Ba5Sb2O2 [P4/mmm] by r²SCAN -> optical dielectric constant 7.49
Mg3TcN4 [Pmn2_1] by r²SCAN -> modulus of rigidity 53 GPa, Young's modulus 140 GPa
V2AlC MAX phase [P63/mmc] by r2SCAN, intrinsic part, bands filled at 300 K -> r²SCAN intrinsic SHC for a spin current polarized along its flow direction 75 ħ/e S/cm, spin Hall conductivity (r2SCAN) -116 ħ/e S/cm
MoSi2-type OsAl2 by Slack's formula on r2SCAN's elastic constants -> phonon thermal conductivity at T = 300 K (Slack model) 104.0 W/mK
HoPdAl [Pnma] by r²SCAN -> volume per atom 19.4 Å3/atom
Ag4SiO4 [P4_2/n] by HSE06 -> lattice thermal conductivity along the a axis at 300 K from the Boltzmann transport equation with HSE06 1.37 W/mK, HSE06 phonon thermal conductivity in the b direction at 300 K from Boltzmann transport theory 1.37 W/mK, component of the lattice thermal conductivity tensor along c at 300 K (DFT-HSE06, BTE) 1.07 W/mK, Λ at κ_cum/κL = 0.5 (HSE06 phonon BTE, 300 K) 13.1 nm, directionally averaged lattice thermal conductivity κL of the isotopically pure crystal at 300 K from the HSE06 phonon BTE 1.27 W/mK, 4ph share of the total scattering rate of heat-carrying phonons at 300 K (HSE06 phonon BTE) 20.5 %
CuMg2InS4 [I-42m], temperature: 300, mass of: Mg, mass: 65.4 by Boltzmann equation in the hybrid HSE06, with Mg's mass set to 65.4 -> HSE06 Boltzmann-transport mean phonon thermal conductivity at 300 K with mass substitution on one element 8.72 W/mK, largest principal value of the HSE06 BTE lattice thermal conductivity tensor at 300 K after mass substitution on one element 8.82 W/mK, lattice thermal conductivity along the least conductive direction at 300 K (BTE, HSE06, atomic mass of one element changed) 8.53 W/mK, lattice thermal conductivity anisotropy ratio κ_max/κ_min at 300 K (BTE, HSE06, one element's mass changed) 1.03, HSE06-BTE mean phonon thermal conductivity κph at 300 K with no isotope disorder and the mass of one element substituted 8.82 W/mK, mean relative phonon linewidth at 300 K (BTE, HSE06, one element's mass changed) 2.81 %
BaAl2O(BO3)2 [R32] by r2SCAN0 -> ε(0) 5.6
YbBr2 [Pbcn] by fully quasi-harmonic phonons in HSE06 (with r2SCAN's k-mesh correction) -> average linear thermal expansion coefficient at 300 K (HSE06, full QHA) 17.2 10⁻⁶/K
CaRh2O4 [Pnma] by r²SCAN -> optical dielectric constant 7.86, minimum optical phonon frequency at q = 0 97 cm^-1, wavenumber of the highest vibrational mode at the Brillouin zone center with TO–LO splitting 668 cm^-1
NdBrF2 [R-3m] by r2SCAN+rVV10 -> ρ 5.73 g/cc, energy relative to the most stable decomposition products -14 meV/atom
CaGa2O4 [P21/m], (010) surface by r²SCAN -> IP 5.52 eV
Nb3Al2C [P4_132] by r2SCAN, harmonic -> min ω_opt(Γ) (r2SCAN, < 0 if imaginary) 143 cm^-1, frequency of the top phonon branch at Γ at the r2SCAN level, ignoring LO-TO splitting 665 cm^-1, lowest cell-doubling phonon frequency (r2SCAN, negative if imaginary) 99 cm^-1, r2SCAN most negative phonon frequency (0 if no imaginary modes) 0 cm^-1, highest lattice vibrational frequency from the r2SCAN meta-GGA 670 cm^-1, r2SCAN phonon frequency averaged over all modes 289 cm^-1
In3S4 [Fd-3m] by r²SCAN -> formation enthalpy -0.68 eV per atom
BaThN2 [P6_3/mmc] by PBEsol -> calculated bandgap energy 0.25 eV
ScIn3S6 [I4_1/amd], temperature: 300 by Boltzmann equation in r2SCAN -> mean κ_lat at T = 300 K obtained by solving the phonon Boltzmann equation with r2SCAN force constants 2.25 W/mK, ratio of maximum to minimum directional lattice thermal conductivity at 300 K from the Boltzmann transport equation with the r2SCAN functional 1.01, mode-averaged phonon linewidth normalized by frequency at 300 K with the r2SCAN meta-GGA 2.7 %, relative coherence contribution to the lattice thermal conductivity at 300 K (BTE, r2SCAN) 13.17 %
Sr2Sn [Pnma] by r²SCAN -> magnetization M 0.00 μB/atom
AgGaAl2As2Te2 [P-4m2], carriers: electrons by PBEsol, with HSE06's band energies -> μe (best axis, full e–ph matrix elements) 2100 cm²/(V s), basal-plane electron mobility (tetragonal, trigonal or hexagonal crystal) 2100 cm²/(V s), electron mobility along [001] (tetragonal) or [0001] (trigonal or hexagonal) 1600 cm²/(V s), density-of-states-mass-weighted electron mobility 96 cm²/(V s), electron momentum scattering time 160 fs, absolute value of the Seebeck coefficient S at n = 10¹⁸ cm⁻³ (n-type, same model) 210 uV/K
NaInS2 [R-3m] by HSE06+D3 -> volume per atom 19.8 Å3/atom [observed: volume = 20.76 Å³/atom (diffraction)]
TbScGe [I4/mmm] by PBEsol -> formation enthalpy -0.77 eV per atom
Ag2CdSiSeS3 [Cm], (010) surface by r²SCAN -> surface energy γ 0.46 J m-2
K2GeSe4 [P2_1/c] by r2SCAN+rVV10 -> formation enthalpy -0.88 eV per atom
Zr6CoSb2 [P-62m] by r²SCAN -> formation enthalpy -0.61 eV per atom
Sc4In2O9 [P-3c1] by r²SCAN -> ε(0) 16.3
double perovskite La2MnTiO6 by r2SCAN+U -> Λ50 (r2SCAN+U phonon BTE, 300 K) 43.3 nm, four-phonon contribution to the total scattering rate of heat-carrying phonons at 300 K (BTE, r2SCAN+U) 5.8 %
AgCuZnSnTe4 [I-4] by HSE06+D3 -> calculated bandgap energy 0.60 eV
Sc2ZrN3 [Immm] by anisotropic Eliashberg theory in r2SCAN -> Tc within anisotropic Migdal-Eliashberg theory at the r2SCAN level 0.5 K
Ba2In2O5 [Ima2] by Boltzmann equation in r2SCAN -> relative coherence contribution to the lattice thermal conductivity at 300 K (BTE, r2SCAN) 13.32 %, lattice thermal conductivity anisotropy κ_max/κ_min at 300 K (r2SCAN) 1.12, lowest directional κL at 300 K (r2SCAN) 2.64 W/mK, mode-averaged phonon linewidth normalized by frequency at 300 K with the r2SCAN meta-GGA 3.3 %, mean κ_lat at T = 300 K obtained by solving the phonon Boltzmann equation with r2SCAN force constants 2.78 W/mK
Sr5As3Cl [P6_3/mcm] by r2SCAN+rVV10 -> magnetization M 0.00 μB/atom
Ba2P6O17 [P21] by r2SCAN+rVV10 -> magnetization M 0.00 μB/atom
Cu2HgSnTeSe3 [Cm] by r2SCAN+rVV10 (remark: only rough, in a semimetal) -> principal plasma energy ratio ħω_p,mid/ħω_p,max 0.88
CrTiSbO6 [P4_2nm] by r2SCAN+U -> formation enthalpy -2.43 eV per atom